[r²SCAN] rhombohedral gallium(III) phosphide (space group R-3m): mean atomic volume = 20.3 Å³/atom [lab value: GaP (F-43m): volume = 20.24 Å³/atom (diffraction)]